First-principles data

* L12 Pd₃V: DFT-PBEsol near-Fermi-level density of states (DOS, window half-width ≈ 0.2 eV) 1.139 states/eV per atom, mean Fermi velocity ⟨vF⟩ 2.257 10⁵ m/s, spin polarisation in the vicinity of the Fermi level 90.25 %, Voigt–Reuss–Hill shear modulus 97.69 GPa, VRH Young's modulus 254.1 GPa, c11 300.1 GPa; vs lab value: Pd3V (I4/mmm): shear modulus = 75.5 GPa (ultrasonic sound velocities at 10 MHz)
* HfV2MoN4 (P2/m): DFT-PBE near-Fermi-level density of states (DOS, window half-width ≈ 0.2 eV) 0.423 states/eV per atom
* TiHfCN (P3m1): DFT-PBE near-Fermi-level density of states (DOS, window half-width ≈ 0.2 eV) 0.394 states/eV per atom, mean Fermi velocity ⟨vF⟩ 4.043 10⁵ m/s, unscreened plasma energy averaged over polarisation directions 4.207 eV, bare in-plane plasma frequency ωp,ab 3.547 eV, Drude plasma energy ħω_p along the c axis 5.285 eV, ⟨ρλ⟩ (orientational average) 12.79 10⁻¹⁶ Ω m²
* full-Heusler AlRu₂Ti: DFT-PBE near-Fermi-level density of states (DOS, window half-width ≈ 0.2 eV) 0.902 states/eV per atom, mean Fermi velocity ⟨vF⟩ 3.298 10⁵ m/s
* C15 Cr₂Nb, biaxially strained by +3% in the (001) plane: WC near-Fermi-level density of states (DOS, window half-width ≈ 0.2 eV) 1.050 states/eV per atom
* Co₆TaTi (P4/mmm), [110], [001] shear strain component = +2.25%: DFT-PBE near-Fermi-level density of states (DOS, window half-width ≈ 0.2 eV) 1.151 states/eV per atom, strain-induced change in total energy 3.116 meV/atom, shear stress τ 3.738 GPa
* hcp Fe (P63/mmc): WC (remark: doubtful) near-Fermi-level density of states (DOS, window half-width ≈ 0.2 eV) 1.228 states/eV per atom, mean Fermi velocity ⟨vF⟩ 3.576 10⁵ m/s
* Ni4SiGe3 (Pm), -1% uniaxial strain along [010]: DFT-PBEsol near-Fermi-level density of states (DOS, window half-width ≈ 0.2 eV) 0.301 states/eV per atom, uniaxial stress (tension positive) -0.486 GPa